Simulation summary

According to PBEsol, Fe10Ga5Si [Immm] has a theoretical Eg of 0.0 eV.
According to LDA, Ir₃Pd₂ [I4/mmm] has a theoretical Eg of 0.0 eV.
At the HSE06+D3 level, C12H12Br2Cl2CuN2 [P-1] (+3% biaxial strain in the (001) plane) shows a theoretical Eg of 2.9 eV.
At the PBEsol level, Co2Pd4Ni3 [C2/m] shows a theoretical Eg of 0.0 eV.
At the v2-sregTM level, VPt₂Se₃Te₃ [P3m1] shows a theoretical Eg of 0.0 eV.
According to HSE06, Ba₃SnF₂ [Cmcm] (P = 1 GPa) has a theoretical Eg of 1.3 eV.
According to MN12-SX, Cs₂Li₄UO₆ [P3̄m1] has a theoretical Eg of 4.4 eV.
At the r²SCAN0 level, SbGaO2Se [P4mm] (+1.5% biaxial strain in the (001) plane, other dimensions held) shows a theoretical Eg of 2.3 eV.
According to PBEsol+DMFT, V5Te2 [I4/mmm] has a theoretical Eg of 0.0 eV.
According to HSE06, Ru3CoAl4 [I4/mmm] (+1.5% biaxial strain in the (110) plane) has a theoretical Eg of 0.0 eV.
According to HSE06, KNaSr2Cl6 [R3] (-2.4% biaxial strain in the (10-10) plane, other dimensions held) has a theoretical Eg of 6.8 eV.
According to TPSS, LuCuO₂ [R3̄m] (uniaxial [11̄00] strain of -2.4%) has a theoretical Eg of 2.3 eV.
Measurements on InP0.6As0.4 (alloy, F-43m) find a band gap of 0.93 eV (film, 4 K, photoluminescence). According to r²SCAN+D3(BJ), ordered InP₀.₆As₀.₄ [C2] has a theoretical Eg of 0.6 eV.
According to DD-r²SCANH, Li₂Ta₂SeTe₃ [P3m1] has a theoretical Eg of 0.9 eV.
According to PBEsol, YCo [Cmcm] (uniaxial [100] strain of -3%, laterally clamped) has a theoretical Eg of 0.0 eV.
At the HSE06 level, Fe4As3PSe4 [P1] (P1 order with 50% unlike pairs) shows a theoretical Eg of 1.2 eV.
According to HSE12s, MgIn₇ [Fm3̄m] has a theoretical Eg of 0.0 eV.
At the PBEsol0 level, Sr₂Ca₂Sb₂Se [I4/mmm] (cell parameters taken from Sr₂Ca₂Sb₂S) shows a theoretical Eg of 1.9 eV.
According to sX-LDA, ScSi₂ [P6/mmm] has a theoretical Eg of 0.0 eV.
At the LDA level, Al4S4TeSe [Cm] shows a theoretical Eg of 0.9 eV.
According to HSE06, LiFeBr₂I₂ [C2] (biaxially strained by +1.5% in the (001) plane) has a theoretical Eg of 2.7 eV.
According to r²SCAN, Cu₃Mo₁₃ [Amm2] (+2.25% [100]/[001] shear strain) has a theoretical Eg of 0.0 eV.
At the r²SCAN level, Ba₂SrI₆ [P6̄2m] (uniaxial [112̄0] strain of +1.6%, laterally clamped) shows a theoretical Eg of 3.3 eV.
According to HSE06, In4CuO7 [C2/m] (on the lattice of Y4CuO7) has a theoretical Eg of 0.0 eV.